{"compound": "monoclinic Li₂CaBr₄", "space_group": "#12", "system": "(110)-oriented surface, 12.1 Å film", "method": "DFT-r2SCAN", "calculated energy gap [eV]": 5.18}
{"compound": "Hf2Ta2NbC5", "space_group": "I4/mmm", "system": "(001) surface, 11.2 Å film", "method": "optB88-vdW", "calculated energy gap [eV]": 0.00}
{"compound": "UAsS", "space_group": "P4/nmm", "method": "PBEsol+SOC", "remark": "doubtful", "calculated energy gap [eV]": 0.00, "experiment": "band gap = 0 eV (a metal, no gap)"}
{"compound": "TlIO4", "space_group": "I41/a", "system": "(100) surface, 8.8 Å film", "method": "HISS", "calculated energy gap [eV]": 4.29}